First-principles data

Q: What does MACE-MPA-0 (machine-learned potential) give for GeO$_6$Si$_2$ (space group C2)?
A: The atomic volume is 13.6 A^3/atom.

Q: What does MACE-MPA-0 (machine-learned potential) give for CGeSi$_2$ (space group P3m1) (remark: doubtful: it relaxed to a cell whose proportions differ from the given one's by over 8%)?
A: The formation energy from the elements is 0.26 eV per atom.

Q: What does PET-MAD-S 1.6+D3(BJ) (machine-learned potential) give for 3R-molybdenum(IV) sulfide?
A: The atomic volume is 17.8 A^3/atom.
Measurements on it find a volume of 17.61 Å³/atom (diffraction).

Q: What does PET-MAD-S 1.6 (machine-learned potential) give for CdZrN2 (space group R-3m)?
A: The atomic volume is 12.8 A^3/atom.